formula  space group  case  method  remark  result  observed
C14 Laves phase Be₂Cr  -  -  PBE  doubtful  lattice parameter along the a axis 4.204 Å; unit-cell parameter c 6.893 Å; crystallographic density D_x 4.409 g/cc; average nearest-neighbour interatomic distance 2.201 Å; closest atom–atom distance 2.057 Å  a = 4.24, c = 6.92 Å (MgZn2 type (C14)), density = 4.34 g/cm³ (X-ray density)
ordered SnS₀.₄Se₀.₆  R-3m  -  PBE  -  lattice parameter along the a axis 4.226 Å; unit-cell parameter c 51.73 Å; crystallographic density D_x 5.571 g/cc; average nearest-neighbour interatomic distance 2.980 Å; closest atom–atom distance 2.941 Å  -
NbSiC₂  P3m1  substitutional phosphorus impurity at the carbon site (next to 4 Si), 1 of 16 replaced  PBE  -  lattice parameter along the a axis 3.252 Å; unit-cell parameter c 11.13 Å; avg. dopant–NN distance (4 neighbors) 2.220 Å; per-atom volume change ΔV/V_0 3.176 %  -
In₂AlAs₃  P3m1  -  PBE  -  lattice parameter along the a axis 4.265 Å; unit-cell parameter c 10.46 Å  -
BiSb₃SeTe₅  Cm  -  PBE+D3(BJ)  -  lattice parameter along the a axis 7.379 Å; cell length b 4.261 Å; unit-cell parameter c 19.90 Å; crystallographic density D_x 6.907 g/cc; average nearest-neighbour interatomic distance 3.021 Å; mean Se–neighbor distance (6 nearest neighbors) 3.042 Å  -
Sb3GaSe4Te2  Cm  -  PBE+D3(BJ)  -  lattice parameter along the a axis 19.06 Å; cell length b 4.031 Å; unit-cell parameter c 6.975 Å; crystallographic density D_x 6.276 g/cc; average nearest-neighbour interatomic distance 2.791 Å; ∠(a, c) of the conventional cell 96.63 degrees  -
Co9Pd5  P3m1  Fe substituting for Co (site 4 of 9), 11.1% Fe  PBEsol  -  lattice parameter along the a axis 2.607 Å; unit-cell parameter c 28.98 Å; avg. dopant–NN distance (12 neighbors) 2.576 Å; per-atom volume change ΔV/V_0 0.522 %  -
C54 TiSi2  Fddd  -  PBEsol  -  lattice parameter along the a axis 4.764 Å; cell length b 8.187 Å; unit-cell parameter c 8.518 Å; crystallographic density D_x 4.160 g/cc; average nearest-neighbour interatomic distance 2.527 Å; closest atom–atom distance 2.520 Å  a = 4.8, b = 8.27, c = 8.55 Å (quoted from Rosenkranz and Frommeyer, on the paper's own axes), density = 4.04 g/cm³ (C54)
YSc₃InN₅  Imm2  -  PBEsol  -  lattice parameter along the a axis 3.248 Å; cell length b 4.596 Å; unit-cell parameter c 16.23 Å; crystallographic density D_x 5.603 g/cc; average nearest-neighbour interatomic distance 2.255 Å; closest atom–atom distance 2.231 Å  -
Ga13Ge2  R-3m  N substituting for Ga (next to 2 Ge), 1 in 26  r2SCAN  -  lattice parameter along the a axis 8.278 Å; unit-cell parameter c 17.49 Å; avg. dopant–NN distance (2 neighbors) 1.759 Å; per-atom volume change ΔV/V_0 -0.840 %  -
AlSb  -  sheet  PBEsol  -  lattice parameter along the a axis 3.328 Å; distance between the outermost atomic planes 6.184 Å  -
HfTiVN3  P3m1  -  r2SCAN  -  lattice parameter along the a axis 3.067 Å; unit-cell parameter c 7.336 Å  -
La₂NCl₃  Ibam  -  PBEsol  -  lattice parameter along the a axis 6.821 Å; cell length b 13.69 Å; unit-cell parameter c 6.069 Å  a = 6.922, b = 13.758 Å (Guinier powder X-ray diffraction, on the paper's own axes)
Pd₃In₂PCl  R3m  -  PBEsol  -  lattice parameter along the a axis 5.705 Å; unit-cell parameter c 13.81 Å  -
RuO₂  P4₂/mnm  substitutional tin impurity at the ruthenium site, 1 of 8 replaced  PBEsol  -  lattice parameter along the a axis 4.509 Å; unit-cell parameter c 3.113 Å; avg. dopant–NN distance (6 neighbors) 2.055 Å; per-atom volume change ΔV/V_0 2.518 %  -
TiTa  Cmmm  -  PBE  -  lattice parameter along the a axis 3.276 Å; cell length b 4.642 Å; unit-cell parameter c 4.646 Å; crystallographic density D_x 10.75 g/cc; average nearest-neighbour interatomic distance 2.841 Å; closest atom–atom distance 2.841 Å  -
Co₂SiO₄  Fd-3m  -  PBE  -  lattice parameter along the a axis 8.157 Å  a = 8.138 Å (γ (spinel), 300 K, X-ray diffraction)
ordered InTe₀.₂₅Se₀.₂₅S₀.₅  R3m  substitutional antimony impurity at the tellurium site, 1 of 4 replaced  PBE+D3(BJ)  -  lattice parameter along the a axis 3.997 Å; unit-cell parameter c 49.98 Å; avg. dopant–NN distance (3 neighbors) 2.838 Å; per-atom volume change ΔV/V_0 -0.792 %  -
antiferrodistortive SrTiO₃  -  substitutional scandium impurity at the titanium site, 1 of 8 replaced  PBEsol  -  lattice parameter along the a axis 5.530 Å; unit-cell parameter c 7.861 Å; avg. dopant–NN distance (6 neighbors) 2.049 Å; per-atom volume change ΔV/V_0 1.838 %  -
Hf₅SiN₈  F-43m  substitutional aluminum impurity at the hafnium site (6-fold site), 20% Al-doped  PBEsol  -  lattice parameter along the a axis 8.685 Å; avg. dopant–NN distance (6 neighbors) 2.123 Å; per-atom volume change ΔV/V_0 -4.035 %  -
CsCl-type PtAl  -  -  PBE  -  lattice parameter along the a axis 3.088 Å; crystallographic density D_x 12.52 g/cc; average nearest-neighbour interatomic distance 2.674 Å; closest atom–atom distance 2.674 Å  PtAl (P213): density = 12.8 g/cm³ (X-ray)
CrMoN2  P-3m1  -  PBEsol  -  lattice parameter along the a axis 2.764 Å; unit-cell parameter c 5.348 Å; crystallographic density D_x 8.260 g/cc; average nearest-neighbour interatomic distance 2.051 Å; mean Mo–neighbor distance (6 nearest neighbors) 2.147 Å  -
InGaNAs  P3m1  -  PBE  -  lattice parameter along the a axis 3.713 Å; unit-cell parameter c 6.616 Å  -
WMoSe3Te  P3m1  Bi substituting for Mo (next to 6 Se), 1 in 6  rev-vdW-DF2  -  lattice parameter along the a axis 3.427 Å; unit-cell parameter c 26.43 Å; avg. dopant–NN distance (6 neighbors) 2.850 Å; per-atom volume change ΔV/V_0 3.345 %  -